compound, space group, case, observed, functional, remark, result
CaZn4Cu, "Cmmm, no. 65", (001)-plane biaxial strain: +0.75%, -, PBE+D3(BJ), -, D(E) averaged from about 0.2 eV below to about 0.2 eV above EF 0.427 states/eV per atom
TiAuLi2, P4/mmm, -, -, PET-OMat-S (machine-learned potential), -, isotropic shear modulus μ (Hill approximation) 21.43 GPa; E_VRH 56.65 GPa; c11 62.73 GPa; c12 50.12 GPa; c13 45.75 GPa; c33 67.70 GPa
PbFe2SnO6, R3, -, -, TPSS, doubtful: it includes the strain energy of another functional's geometry, heat of formation -1.30 eV per atom
triclinic nickel(II) metavanadate, -, -, -, r2SCAN, -, largest atomic spin magnetic moment 1.536 Bohr magnetons
Li2AuGe, "F-43m, no. 216", -, volume = 14.68 Å³/atom (diffraction), PBE, -, volume 15.3 Å³ per atom
aluminum(III) oxide, "R-3, no. 148", -, Al2O3 (R-3c): band gap = 9.6 eV (XPS valence edge plus core-level electron energy loss onset), LDA, -, computed E_gap 6.11 eV
MgZn5O6, "R3, no. 146", pressurized to 4 GPa, -, PBE, -, lattice constant a 5.630 Å; c-axis length 15.66 Å; D_calc 5.181 g/cm3; mean nearest-neighbour (NN) spacing 1.973 Å; minimum first-shell distance around Zn 1.978 Å; first-shell Zn bond distance (max.) 1.998 Å
ordered In0.6Ga0.4P, "R3m, no. 160", uniaxial strain ε = -1.5% along [11-20], -, GFN1-xTB (tight binding), -, strain energy 1.429 meV per atom; tension-positive uniaxial stress -1.260 GPa